crystal	symmetry	system	method	remark	result	experiment
YGe2SbTe5	P3m1	at 1 GPa	DFT-LDA	-	theoretical smallest direct gap 0.492 eV	-
MgIn2GeO6	P-6m2	at 8 GPa	DFT-LDA	-	volume 11.0 Å³/atom	-
monoclinic InSc3YN5	Cm	biaxial ε∥ = +2%, (010) plane	DFT (PBEsol)	-	hole mass (harmonic mean over directions) 0.555 m_e; energy relative to the unstrained cell 11.82 meV/atom; mean in-plane stress, positive in tension 7.787 GPa	-
tetragonal In3Ru	P42/mnm	uniaxially strained by +1.5% along [110]	DFT (PBE)	-	lattice constant a 7.138 Å; lattice constant c 7.309 Å; density 7.947 g/cm³; mean distance to the nearest neighbour 2.704 Å; shortest distance from Ru to its first shell of neighbours 2.684 Å; longest distance from Ru to its first shell of neighbours 3.155 Å	unstrained In3Ru (P42/mnm): a = 7.003, c = 7.247 Å (diffraction)
tetragonal SnGeS2	P4/mmm	-	PET-MAD-S 1.6 (machine-learned potential)	-	energy of formation -0.26 eV/atom	-
Zr2WAlN4	Cm	-	r2SCAN meta-GGA	-	energy of formation -1.11 eV/atom	-
SnC	P63mc	-	DFT (PBEsol)	-	density 6.813 g/cm³; mean distance to the nearest neighbour 2.178 Å; lattice constant a 3.557 Å; lattice constant c 17.44 Å; mean distance from the Sn site to its 4 nearest neighbours 2.179 Å	-
Sn2HfS4Se2	-	two-dimensional (2D) nanosheet, -2.4% equibiaxial in-plane strain	DFT (PBEsol)	doubtful	ionization energy 6.20 eV	-
rhombohedral Fe8Mn4GeSi3	R3m	-	DFT (PBE)	-	net moment 0.39 μB/atom	-
cubic CuTa	Pm-3m	P4/mmm starting geometry	PET-OMat-S (machine-learned potential)	-	shear modulus (Hill average) 25.21 GPa; Young's modulus (Hill average) 72.34 GPa; energy relative to the CuPt type structure -71.10 meV/atom; Poisson's ratio (Hill average) 0.435	-
orthorhombic SnGeO4	Cmmm	uniaxially strained by +1.5% along [100]	GW (G0W0@PBEsol)	-	theoretical band gap 2.00 eV	-
monoclinic Ni2Pt	P2/m	biaxially strained by +1.5% in the (001) plane, cell otherwise fixed	EAM (force field)	-	energy relative to the unstrained cell 7.387 meV/atom; mean in-plane stress, positive in tension 6.358 GPa	-